According to DFT-HSE06, Y2Co2Cu (space group Immm) (remark: doubtful: the cell isn't fully relaxed) has a volume of 19.3 Å³ per atom.
At the DFT-HSE06 level, BaSrPdMg (space group R3m) shows a volume of 39.1 Å³ per atom.
At the PBEsol+D3(BJ) level, BaCaI4 (space group Cmmm) shows a volume of 45.7 Å³ per atom.
At the DFT-r2SCAN level, SnSi5 (space group I-4m2) (at 1.5 GPa) shows a volume of 21.9 Å³ per atom.
At the HISS+SOC level, Pt2CuGa (space group Pmmm) shows a volume of 13.8 Å³ per atom.
At the DFT-PBEsol level, In4GaPAs4 (space group Imm2) (-0.8% uniaxial strain along [010]) shows a volume of 26.4 Å³ per atom.
At the DFT-PBEsol level, CsBrCl (space group C2/m) shows a volume of 40.0 Å³ per atom.
At the rVV10 level, TiNbMoZn (space group P4mm) shows a volume of 16.5 Å³ per atom.
According to DFT-r2SCAN, Fr2Rb6Te3Se (space group Fmm2) has a volume of 52.7 Å³ per atom.
According to TM, TaCu (space group P-6m2) has a volume of 15.1 Å³ per atom.
According to DFT-PBEsol, Ca3MgCuAg (space group I4/mmm) has a volume of 25.3 Å³ per atom.
According to DFT-r2SCAN, HgGa4P4Te (space group R3m) has a volume of 22.6 Å³ per atom.
At the DFT-r2SCAN level, SrCaO4 (space group C2) (-3% biaxial strain in the (001) plane) shows a volume of 13.5 Å³ per atom.
According to DFT-PBEsol, SrPbHf2O6 (space group Imm2) (+1% uniaxial strain along [001]) has a volume of 13.7 Å³ per atom.
Experiment gives ZrSi2 (Cmcm) a volume of 16.79 Å³/atom (diffraction). According to DFT-HSE06, zirconium disilicide (space group Cmcm) has a volume of 16.5 Å³ per atom.
At the PBEsol+D3 level, Li2TlGaTe4 (space group I-4) (+1% uniaxial strain along [001]) shows a volume of 30.5 Å³ per atom.